Simulation summary

AgAlO<sub>2</sub> (P6<sub>3</sub>/mmc, No. 194), under +1.12% shear between [11-20] and [0001] by OFR2 → theoretical energy band gap 1.62 eV [observed: unstrained AgAlO2 (Pna21): band gap = 2.83 eV]
CsTiO6Cl (P312), +1.2% biaxial strain in the (0001) plane by r²SCAN → theoretical energy band gap 1.61 eV
LaMn2SbAs (Cmcm) by HISS → theoretical energy band gap 0.00 eV
La<sub>2</sub>CdCu (Pm, No. 6), cell parameters taken from La<sub>2</sub>AuCu by HSE → theoretical energy band gap 0.00 eV
Ti6HfNb2In3 (Cmmm) by PBEsol+DMFT → theoretical energy band gap 0.00 eV
YSc2AlN4 (Pmmm) by HSEsol → theoretical energy band gap 1.13 eV
YSi<sub>2</sub> (P6/mmm, No. 191), +2.4% uniaxial deformation along [1-100] by r²SCAN+rVV10 → theoretical energy band gap 0.00 eV [observed: unstrained YSi2 (phase not stated): band gap = 0 eV (metallic, no gap)]
Hg2Zn4TeSSe4 (C2), +3.6% shear, axes [100] and [010] by DD-r²SCANH → theoretical energy band gap 1.40 eV
CsRbPb2F6 (Pm) by GW (G₀W₀@r²SCAN) → theoretical energy band gap 6.55 eV
CaRu<sub>2</sub>GeP (I4mm, No. 107) by HSE → theoretical energy band gap 0.00 eV
ordered Sn<sub>0.6</sub>Si<sub>0.4</sub> (I4<sub>1</sub>/amd, No. 141) by HSE (remark: doubtful) → theoretical energy band gap 0.21 eV
GeSi<sub>5</sub> (P3m1, No. 156), biaxially strained by -2.25% in the (0001) plane, cell otherwise fixed by SCAN+rVV10 → theoretical energy band gap 0.54 eV
NbSiSb (P4/nmm, No. 129) by SCAN → theoretical energy band gap 0.00 eV
NaLuRuH<sub>6</sub> (F-43m, No. 216) by HSE → theoretical energy band gap 4.05 eV
SnGeSi<sub>4</sub> (P3m1, No. 156), under 2 GPa pressure by HSE → theoretical energy band gap 0.65 eV
cubic perovskite BaNbO<sub>3</sub> (Pm-3m, No. 221) by HSEsol → theoretical energy band gap 0.00 eV
Ca2Zn3STe4 (R3m) by r²SCAN → theoretical energy band gap 1.65 eV
CsSrBiBr<sub>6</sub> (P312, No. 149), (11-20)-plane biaxial strain: +1.6% by TASK → theoretical energy band gap 4.84 eV
Hg<sub>4</sub>CdSe<sub>2</sub>Te<sub>3</sub> (Imm2, No. 44) by N12-SX → theoretical energy band gap 0.00 eV
WPtAg (P4/nmm), +2.4% biaxial strain in the (001) plane by HSE → theoretical energy band gap 0.00 eV
Zr<sub>4</sub>GaSi (I422, No. 97) by HSEsol+SOC → theoretical energy band gap 0.00 eV
Sn2TiSe4Te2 (C2/m), at 3 GPa by HSE06+D3(BJ) → theoretical energy band gap 0.00 eV
In<sub>2</sub>Ga<sub>4</sub>PAs<sub>5</sub> (Pmm2, No. 25), -3.6% uniaxial deformation along [001] by GW (G₀W₀@r²SCAN) → theoretical energy band gap 1.09 eV
Mn<sub>5</sub>Ni (P-62m, No. 189) by OFR2 → theoretical energy band gap 0.00 eV